According to PBEsol, Th-site Ba in ThAu (Cmcm, no. 63) (1 in 12) has a N(E) within ~0.4 eV of E_F of 1.015 states/eV per atom.
At the PBE+D3(BJ) level, Sr₂CaPbO (P4/mmm, #123) shows a V/N of 25.6 Å³/atom.
At the PBE+D4 level, the (100) surface of Cu2NI (C2) (7.0 Å film) (remark: doubtful) shows a vacuum work function of 5.50 eV.
At the PBE level, the (100) surface of TiFeSb4 (I422) (6.6 Å film) shows a surface formation energy of 0.60 J m-2.
According to MACE-MPA-0 (machine-learned potential), CoNiGeSi(010) surface (Pmc2₁, #26) (5.8 Å thick film) has a surface formation energy of 1.93 J m-2.
According to PBE, aluminum on the silicon site (Al(Si)) (site 2 of 3) in SnGe₂Si₃N₈ (Pm, #6) (1 in every 9 substituted) (remark: doubtful: the moment doesn't fit the electron count, so bands are partly filled on this k-mesh) has a net spin magnetization integrated over the cell of 0.807 μ_B and a maximum atom-resolved spin moment of 0.138 μ_B.
At the r2SCAN level, arsenic on the sulfur site (As(S)) (site 4 of 5) in a sheet of Nb₂W₂MoS₁₀ (1 in every 20 substituted) shows a vacuum work function of 6.02 eV.
At the PBEsol level, a neutral oxygen interstitial defect (Oᵢ) in h-TiAl₂ (36 atoms/cell) shows a largest displacement magnitude among host-lattice atoms of 0.261 Å.
At the PBEsol level, CoNi₂Si₆(100) surface (Immm, #71) (5.7 Å thick film) shows a N(E) within ~0.2 eV of E_F of 0.569 states/eV per atom.
At the PET-OMat-S (machine-learned potential) level, the (101) surface of RuSn2 (I4/mcm) (6.4 Å film) shows a surface formation energy of 0.90 J m-2.
According to PBEsol, rutile titanium(IV) oxide(101) surface (5.0 Å thick film) has an ionization potential (IP) of 6.98 eV. As measured, TiO2 (P42/mnm) has an ionisation energy of 8.2 eV ((110) face).
At the PET-MAD-S 1.6 (machine-learned potential) level, Na3P (Immm) shows a bulk modulus K of 28 GPa. Experimentally, Na3P (hexagonal Na3As-type, P63/mmc) has a bulk modulus of 26.5 GPa (powder, 300 K, XRD pressure-volume data).
At the PET-OMat-S (machine-learned potential) level, HfTiNbN₃(010) surface (Imm2, #44) (8.7 Å thick film) shows a surface formation energy of 1.14 J m-2.
At the PBEsol level, the (110) surface of MgLu2Ga (Fm-3m) (7.5 Å film) shows a N(E) within ~0.2 eV of E_F of 0.757 states/eV per atom.
At the SCAN level, silver on the cadmium site (Ag(Cd)) in ordered Cd₀.₅Zn₀.₅Te (P4̄m2, #115) (25% Ag doping) shows a calculated width of the largest electronic gap close to E_F of 1.179 eV and a calculated energy gap between occupied and unoccupied states of 0.000 eV.
According to WC, Y₂CoAgSb₂(112̄0) surface (R3m, #160) (9.1 Å thick film) has an ionization potential (IP) of 3.35 eV.